We ran AM05 on substitutional cadmium on the silver site (Cd_Ag) in LiAgAl2Se4 (I-42m, No. 121) (1/5 substitution) and found that its calculated widest DOS gap near the Fermi level EF is 1.449 eV and its calculated E_gap (HOMO-LUMO) is 0.000 eV.
When Rb2Ag2ZrSe2Te2 (C2) is calculated with DD-RSH-CAM, the calculated widest DOS gap near the Fermi level EF is 3.034 eV and the calculated E_gap (HOMO-LUMO) is 3.034 eV.
We ran HSE06 on the (100) Y2ZrP3 surface (I4/mmm, No. 139) (9.7 Å thick) and found that its calculated band gap is 0.00 eV.
We ran PBEsol on Hf4Zr3N7 (C2/m, No. 12) and found that its N(E) within ~0.4 eV of EF is 0.316 states/eV per atom.
When Sr2Ir4InSb3 (P-4m2, No. 115) is calculated with HSE12s, the N(E) within ~0.4 eV of EF is 0.423 states/eV per atom.
As measured, GaNbO4 (C2) has a volume of 12.59 Å³/atom (diffraction). We ran r2SCAN on GaNbO4 (Pnc2, No. 30) and found that its volume per atom is 10.7 Å³ per atom.
We ran PBEsol on the (010) surface of Fe5Ir (Cmmm) (13.0 Å film) and found that its E_surf is 3.04 J/m2.
We ran mBEEF on HfCu4Al (F-43m, No. 216) and found that its N(E) within ~0.4 eV of EF is 0.422 states/eV per atom.
When a neutral platinum vacancy defect (Vac_Pt) (next to 4 Pd and 8 Pt) in Pt6PdSn (P4/mmm, No. 123) (supercell of 32 atoms) is calculated with r2SCAN+SOC, the N(E) within ~0.4 eV of EF is 0.944 states/eV per atom.
We ran HSE06 on a neutral Nb interstitial in Cu3NbS2Te2 (Cmm2) (32-atom cell) and found that its calculated E_gap (HOMO-LUMO) is 0.724 eV, its total spin magnetic moment of the cell is 1 μ_B and its highest spin magnetic moment among all atomic sites is 0.539 μ_B.
We ran HSE06 on YRu2CP (Cmcm, No. 63) and found that its N(E) within ~0.2 eV of EF is 0.251 states/eV per atom.
When a sheet of PbSnS2 (P21/c) (2 layers) is calculated with LDA, the CBM depth below vacuum is 3.48 eV.
We ran r2SCAN on Sc2Pd2Ga (Immm, No. 71) and found that its a-axis lattice constant is 4.289 Å, its unit-cell parameter b is 5.473 Å and its cell parameter along the c axis is 7.702 Å.
When Ga substituting for Zn (site 3 of 6) in Mg2Zn6S5Se3 (P3m1) (1 in 18) is calculated with DD-r2SCANH, the calculated widest DOS gap near the Fermi level EF is 1.889 eV and the calculated E_gap (HOMO-LUMO) is 0.000 eV.
We ran TM on substitutional calcium on the strontium site (Ca_Sr) (site 1 of 2) in Sr8Sb5Te (I-4, No. 82) (1/16 substitution) (remark: doubtful: it includes the strain energy of another functional's geometry) and found that its substitution energy is 0.18 eV.
When Ir substituting for Co in Zr5CoSb3 (P63/mcm) (1 in 4) is calculated with r2SCAN, the N(E) within ~0.4 eV of EF is 0.648 states/eV per atom.